Simulation summary

hybrid DFT (HSE06) run on scheelite-type lutetium vanadate [I4_1/a], Au on the vanadium site (Au_V), 25% Au finished: calculated widest DOS gap near the Fermi level EF = 2.646 eV, calculated E_LUMO − E_HOMO = 2.646 eV; vs measured: undoped LuVO4 (I41/amd): band gap 3.87 eV (luminescence excitation spectra)
HISS run on Mg2CdO3 [Cc], (0 1 0) facet, 5.0 Å film (remark: doubtful: it includes the strain energy of another functional's geometry) finished: E_surf = 1.22 J/m^2
SG4 run on Mg6AgAl [I4/mmm], (1 0 0) facet, 8.9 Å film (remark: doubtful: it includes the strain energy of another functional's geometry) finished: E_surf = 0.86 J/m^2
SevenNet-l3i5 (machine-learned potential) run on uranic oxide (UO3) [P2_12_12_1] finished: E_form = -3.00 eV/atom; vs measured: UO3 (γ): formation enthalpy -1223.8 kJ/mol (298.15 K)
hybrid DFT (HSE06) run on MnFe2PtNi2 [P4mm] (remark: not the ground state; doubtful: the cells may be in different spin or electronic states, so their differences needn't come from the stated change) finished: DOS within ~0.2 eV of EF = 0.330 states/eV per atom, spin polarisation of the electronic states near the Fermi level = -30.46 %, largest local magnetic moment (spin contribution) = 4.028 μB
optPBE-vdW run on La2BiTe [I41/amd] finished: DOS within ~0.2 eV of EF = 0.571 states/eV per atom
DFT (r2SCAN) run on Zr3InCN [P-3m1], neutral vacant Zr site (VZr) (next to 3 C), 36-atom cell finished: average outward displacement of the defect's nearest neighbors = 0.165 angstrom, maximum host-atom displacement = 0.168 angstrom
v2-sregTM run on strontium trisulfide (SrS3) [Aea2], (0 1 0) facet, 16.1 Å film finished: VBM depth below vacuum = 5.06 eV
r²SCAN+rVV10 run on Ca3PtNi8 [R-3m] finished: DOS within ~0.4 eV of EF = 0.820 states/eV per atom, spin polarisation of the electronic states near the Fermi level = -49.89 %, largest local magnetic moment (spin contribution) = 0.521 μB
PET-MAD-S 1.6 (machine-learned potential) run on In2Sn7 [P-31m] (remark: without LO-TO splitting) finished: maximum zone-center phonon frequency (no LO-TO splitting) = 90 cm⁻¹
DFT (PBEsol) run on yttrium hexaboride (YB6) [Pm-3m], Dy on the Y site (DyY), 1 in 8 finished: substitution energy = -0.44 eV
r²SCAN+D3(BJ) run on UIrGa5 [P4/mmm], Si substituting for Ga (12-fold site), 1 in 20 finished: substitution energy = 0.07 eV